Computed values

Q: What does DD-RSH-CAM give for BiCrBr<sub>6</sub> (space group #5)?
A: The computed bandgap energy is 3.53 eV.

Task: estimate the M06-SX result for InBiNb2O8 (space group I-4).
Answer: computed bandgap energy 3.35 eV

Experiment gives K2Ti4O9 (C2/m) at ambient pressure a band gap of 3.54 eV (optical absorption edge).
Task: estimate the OFR2 result for K<sub>2</sub>Ti<sub>4</sub>O<sub>9</sub> (space group #12) (under 16 GPa pressure).
Answer: computed bandgap energy 3.46 eV

Q: What does HSE06 give for ordered Ba0.5Sr0.5RhO3 (space group P3m1)?
A: The computed bandgap energy is 0.00 eV.

Q: What does HSE06 give for Zr3AlN (space group Cmcm) (+3% uniaxial strain along [010])?
A: The computed bandgap energy is 0.00 eV.

Q: What does HSE06 give for CaScMg4Cu4 (space group P-1)?
A: The computed bandgap energy is 0.00 eV.

Experiment gives Cd0.25Zn0.75O (alloy, P63mc) a band gap of 2.46 eV (film, near-band-edge luminescence).
Task: estimate the LMBJ result for ordered Cd<sub>0.25</sub>Zn<sub>0.75</sub>O (space group #115) ((001)-plane biaxial strain: -2.25%, cell clamped out of plane).
Answer: computed bandgap energy 2.07 eV

Task: estimate the HSE06+D3 result for C<sub>20</sub>H<sub>28</sub>Se<sub>4</sub> (space group #2).
Answer: computed bandgap energy 1.92 eV